molysite (FeCl3) (space group R-3), +2% uniaxial strain along [11-20] by rVV10 (remark: not the ground state) → volume 23 Å³ per atom [expt.: unstrained FeCl3 (R-3): volume = 23.04 Å³/atom (diffraction)]
trigonal zirconium tungsten silver sulfide ZrWAg₂S₄ (space group P3m1) by PBE+D3(BJ) (remark: without LO-TO splitting) → ω_max(Γ) 425 cm-1